Computed values

crystal	symmetry	experiment	functional	result
CuHg2GaS4	I-4	-	Boltzmann equation in the hybrid HSE06	wave-like tunneling fraction of κ_L at room temperature from the Boltzmann transport equation with HSE06 7.27 %; κ_ph anisotropy ratio (max/min, 300 K, HSE06-BTE) 1.15; lowest directional lattice thermal conductivity at room temperature from the Boltzmann transport equation with HSE06 1.28 W m⁻¹ K⁻¹; average phonon linewidth as a percentage of frequency at room temperature from a BTE calculation at the HSE06 level 3.60 %; Tr(κ_ph)/3 at room temperature at the HSE06 level 1.41 W m⁻¹ K⁻¹
CaTe3O8	C2/c	-	Boltzmann equation in the hybrid HSE06	wave-like tunneling fraction of κ_L at room temperature from the Boltzmann transport equation with HSE06 9.15 %; HSE06 anisotropy ratio (max/min) of the lattice thermal conductivity at room temperature 2.3; phonon thermal conductivity κ_ph at room temperature in the direction of poorest heat conduction, calculated with HSE06 2.62 W m⁻¹ K⁻¹; mean relative phonon linewidth at room temperature (HSE06) 1.7 %; average κ_L at room temperature (HSE06, BTE) 4.07 W m⁻¹ K⁻¹
HgCu2SiTe3Se	Cm	-	Boltzmann equation in the hybrid HSE06	wave-like tunneling fraction of κ_L at room temperature from the Boltzmann transport equation with HSE06 5.36 %; κ_ph anisotropy ratio (max/min, 300 K, HSE06-BTE) 1.18; lowest directional lattice thermal conductivity at room temperature from the Boltzmann transport equation with HSE06 1.50 W m⁻¹ K⁻¹; average phonon linewidth as a percentage of frequency at room temperature from a BTE calculation at the HSE06 level 3.32 %; Tr(κ_ph)/3 at room temperature at the HSE06 level 1.64 W m⁻¹ K⁻¹
scandium carbodiimide	R-3c	-	Boltzmann equation in the hybrid HSE06	wave-like tunneling fraction of κ_L at room temperature from the Boltzmann transport equation with HSE06 9.55 %; κ_ph anisotropy ratio (max/min, 300 K, HSE06-BTE) 1.48; lowest directional lattice thermal conductivity at room temperature from the Boltzmann transport equation with HSE06 4.91 W m⁻¹ K⁻¹; average phonon linewidth as a percentage of frequency at room temperature from a BTE calculation at the HSE06 level 2.09 %; average κ_L at room temperature (HSE06, BTE) 5.69 W m⁻¹ K⁻¹; average lattice thermal conductivity at room temperature for a grain size of 20 nm (HSE06) 3 W m⁻¹ K⁻¹
hafnium carbodiimide	Pbcn	-	Boltzmann equation in the hybrid HSE06	wave-like tunneling fraction of κ_L at room temperature from the Boltzmann transport equation with HSE06 15.87 %; κ_ph anisotropy ratio (max/min, 300 K, HSE06-BTE) 1.64; lowest directional lattice thermal conductivity at room temperature from the Boltzmann transport equation with HSE06 1.80 W m⁻¹ K⁻¹; average phonon linewidth as a percentage of frequency at room temperature from a BTE calculation at the HSE06 level 3.46 %; Tr(κ_ph)/3 at room temperature at the HSE06 level 2.23 W m⁻¹ K⁻¹
Ga3CuAs2Te2	P-4m2	-	Boltzmann equation in the hybrid HSE06	wave-like tunneling fraction of κ_L at room temperature from the Boltzmann transport equation with HSE06 0.53 %; κ_ph anisotropy ratio (max/min, 300 K, HSE06-BTE) 1.86; phonon thermal conductivity κ_ph at room temperature in the direction of poorest heat conduction, calculated with HSE06 7.40 W m⁻¹ K⁻¹; average phonon linewidth as a percentage of frequency at room temperature from a BTE calculation at the HSE06 level 0.71 %; average κ_L at room temperature (HSE06, BTE) 11.68 W m⁻¹ K⁻¹
ZnCd2MgTe4	I-4	-	Boltzmann equation in the hybrid HSE06	wave-like tunneling fraction of κ_L at room temperature from the Boltzmann transport equation with HSE06 1.30 %; κ_ph anisotropy ratio (max/min, 300 K, HSE06-BTE) 1.04; phonon thermal conductivity κ_ph at room temperature in the direction of poorest heat conduction, calculated with HSE06 5.24 W m⁻¹ K⁻¹; average phonon linewidth as a percentage of frequency at room temperature from a BTE calculation at the HSE06 level 1.22 %; average κ_L at room temperature (HSE06, BTE) 5.38 W m⁻¹ K⁻¹
Sc2SiTe	R-3m	-	Boltzmann equation in the hybrid HSE06	wave-like tunneling fraction of κ_L at room temperature from the Boltzmann transport equation with HSE06 0.87 %; average phonon linewidth as a percentage of frequency at room temperature from a BTE calculation at the HSE06 level 0.83 %
iron trialuminide	P42/mnm	FeAl3 (C2/m): thermal conductivity 7.95 W/(m K) (thin reaction layer between steel and cast Al)	Boltzmann equation in the hybrid HSE06	wave-like tunneling fraction of κ_L at room temperature from the Boltzmann transport equation with HSE06 3.74 %; κ_ph anisotropy ratio (max/min, 300 K, HSE06-BTE) 1.24; lowest directional lattice thermal conductivity at room temperature from the Boltzmann transport equation with HSE06 8.94 W m⁻¹ K⁻¹; average phonon linewidth as a percentage of frequency at room temperature from a BTE calculation at the HSE06 level 0.97 %; Tr(κ_ph)/3 at room temperature at the HSE06 level 10.35 W m⁻¹ K⁻¹
GaV3O8	Cm	-	Boltzmann equation in the hybrid HSE06	wave-like tunneling fraction of κ_L at room temperature from the Boltzmann transport equation with HSE06 11.26 %; mean relative phonon linewidth at room temperature (HSE06) 2.8 %
orthorhombic MgSiN2	Pna21	thermal conductivity 23 W/(m K) (polycrystal, 300 K)	Boltzmann equation in the hybrid HSE06	wave-like tunneling fraction of κ_L at room temperature from the Boltzmann transport equation with HSE06 0.54 %; κ_ph anisotropy ratio (max/min, 300 K, HSE06-BTE) 1.14; lowest directional lattice thermal conductivity at room temperature from the Boltzmann transport equation with HSE06 53.64 W m⁻¹ K⁻¹; average phonon linewidth as a percentage of frequency at room temperature from a BTE calculation at the HSE06 level 0.42 %; Tr(κ_ph)/3 at room temperature at the HSE06 level 58.52 W m⁻¹ K⁻¹
HoY7O12	I212121	-	Boltzmann equation in the hybrid HSE06	wave-like tunneling fraction of κ_L at room temperature from the Boltzmann transport equation with HSE06 6.66 %; κ_ph anisotropy ratio (max/min, 300 K, HSE06-BTE) 1.01; lowest directional lattice thermal conductivity at room temperature from the Boltzmann transport equation with HSE06 10.31 W m⁻¹ K⁻¹; mean relative phonon linewidth at room temperature (HSE06) 1.4 %; average κ_L at room temperature (HSE06, BTE) 10.36 W m⁻¹ K⁻¹